Calculated properties

compound & space group & case & experiment & functional & remark & result \\
\hline
triclinic Zr$_{2}$MoO$_{6}$ & No. 2 & - & - & r2SCAN+rVV10 & - & V/N 12 Å³ per atom \\
orthorhombic titanium nitride iodide & No. 29 & - & - & r2SCAN+rVV10 & - & calculated difference between the minimum direct gap and the fundamental band gap of the freestanding monolayer 0.06 eV; single-layer E$_{vac}$ − E$_{VBM}$ (E$_{vac}$ − E$_{F}$ for a metal) 6.32 eV; vacuum level offset ΔE$_{vac}$ between the two sides of an isolated layer 0.00 eV; calculated band gap increase from bulk to freestanding monolayer 0.13 eV; net magnetic moment per unit area of a freestanding monolayer 0 μB per nm² \\
orthorhombic CaMnCr$_{2}$O$_{6}$ & No. 38 & - & - & DFT (PBEsol) & - & E$_{form}$ -2.2 eV/atom \\
FeZrBr6 & C2/c & - & - & r2SCAN+U & - & E$_{form}$ -1.3 eV/atom \\
orthorhombic KIrTaO$_{6}$ & No. 44 & - & - & r2SCAN+rVV10 & - & E$_{form}$ -1.9 eV/atom \\
tetragonal TlTaN$_{2}$ & No. 122 & - & - & r2SCAN+rVV10 & - & V/N 19 Å³ per atom \\
Ca2FeH6 & Fm-3m & - & - & r2SCAN meta-GGA & - & V/N 9 Å³ per atom \\
orthorhombic vanadium oxydifluoride & No. 46 & - & - & DFT (PBE) & - & largest local moment 0.76 μ_B; saturation magnetization 0.00 T; modulus of the electron spin polarization P(E$_{F}$) 0.0 %; magnetic energy difference ΔE = E$_{other}$ − E$_{FM}$ (lowest-energy other order) -8 meV per magnetic atom \\
monoclinic Bi$_{2}$AlTe$_{2}$BrCl$_{4}$ & No. 15 & - & volume = 29.36 Å³/atom (100 K, diffraction) & r2SCAN+D4 & - & V/N 30 Å³ per atom \\
cubic Na$_{2}$Sn$_{2}$Te$_{3}$ & No. 199 & - & - & r2SCAN+rVV10 & - & ρ 5.25 g/cc; energy relative to the most stable decomposition products 52 meV atom⁻¹; atomisation energy per atom 2.97 eV/atom \\
rhombohedral K$_{4}$BeAs$_{2}$ & No. 166 & - & volume = 34.33 Å³/atom (diffraction) & r2SCAN+rVV10 & - & V/N 34 Å³ per atom \\
tetragonal Li$_{3}$Sr$_{4}$H$_{12}$ & No. 139 & - & - & r2SCAN meta-GGA & - & calculated band-gap energy 0.0 eV \\
monoclinic CrSn$_{2}$ & No. 15 & non-spin-polarized & - & DFT (PBE) & - & E$_{form}$ 0.2 eV/atom \\
tetragonal LuAgS$_{2}$ & No. 109 & - & - & HSE06 hybrid DFT & - & V/N 21 Å³ per atom \\
tetragonal HfNF & No. 129 & - & - & vdW-DF-cx & - & ρ 8.96 g/cc; energy relative to the most stable decomposition products 57 meV atom⁻¹ \\
NaCuTe & I4mm & - & - & an optimally tuned hybrid (PBE-based, with a spin-orbit correction) & - & calculated difference between the minimum direct gap and the fundamental gap with the optimally tuned hybrid functional 0.00 eV \\
BaHgO2 & C2/m & - & - & DD-r2SCANH with spin-orbit coupling & - & calculated band-gap energy 5.2 eV \\
cubic MnIr$_{2}$Zn & No. 225 & - & - & r2SCAN meta-GGA & - & magnetization M 0.0 μB per atom \\
orthorhombic TlLaF$_{6}$ & No. 31 & - & - & r2SCAN meta-GGA & - & ρ 7.01 g/cc; energy relative to the most stable decomposition products 15 meV atom⁻¹; atomisation energy per atom 4.65 eV/atom \\
CsFe2Zn2As3 & P4mm & - & - & r2SCAN meta-GGA & - & largest local moment 2.92 μ_B; saturation magnetization 0.00 T; magnetic energy difference ΔE = E$_{other}$ − E$_{FM}$ (lowest-energy other order) -302 meV per magnetic atom \\
hexagonal Ac$_{3}$HfAs$_{5}$ & No. 193 & - & - & DFT (PBEsol) & - & V/N 25 Å³ per atom \\
Rb3Mn2Pd2F12 & Cmmm & - & - & r2SCAN+U & - & V/N 16 Å³ per atom \\
rhombohedral TlBO$_{3}$ & No. 167 & - & - & r2SCAN meta-GGA & - & E$_{form}$ -1.7 eV/atom \\
monoclinic MnV$_{3}$O(OH)$_{10}$·H$_{2}$O & No. 7 & - & - & r2SCAN+U+rVV10 & the magnetic order is undecided & magnetization M 0.4 μB per atom \\
orthorhombic potassium magnesium chloride & - & - & - & r2SCAN+rVV10 & - & magnetization M 0.0 μB per atom \\
K2S3 & Cmc21 & - & volume = 27.08 Å³/atom (diffraction) & r2SCAN meta-GGA & - & V/N 27 Å³ per atom \\
orthorhombic Eu$_{2}$(OH)F$_{3}$ & No. 31 & - & - & r2SCAN meta-GGA & the magnetic order is undecided & magnetization M 2.0 μB per atom \\
pyroxene SrMnGe$_{2}$O$_{6}$ & - & - & - & r2SCAN+U & - & ρ 4.87 g/cc; energy relative to the most stable decomposition products -19 meV atom⁻¹ \\
tetragonal Na$_{2}$CdO$_{2}$ & No. 137 & - & - & a learned potential, which relaxed it where DFT didn't & - & equilibrium volume predicted by a machine-learned interatomic potential 14.85 Å³ per atom; MLIP formation energy of the MLIP-relaxed structure -1.281 eV/atom; energy above hull after MLIP-only relaxation 110 meV atom⁻¹ \\
tetragonal KCrN$_{2}$F$_{4}$ & No. 119 & - & - & r2SCAN+U & - & magnetization M 0.0 μB per atom \\
monoclinic KCrCl$_{3}$ & No. 9 & - & - & r2SCAN+U & - & V/N 25 Å³ per atom \\
K2EuSnI6 & C2 & - & - & r2SCAN meta-GGA & - & ρ 3.87 g/cc; energy relative to the most stable decomposition products 21 meV atom⁻¹; atomisation energy per atom 2.86 eV/atom \\